Calculated properties

| Formula | Case | Functional | Remark | Highest-frequency Γ mode without LO–TO splitting [1/cm] | measured |
|---|---|---|---|---|---|
| burnt lime (CaO) | at 3 GPa | r2SCAN | without LO-TO splitting | 309 | CaO (Fm-3m) at ambient pressure: highest zone-centre phonon 311 cm⁻¹ |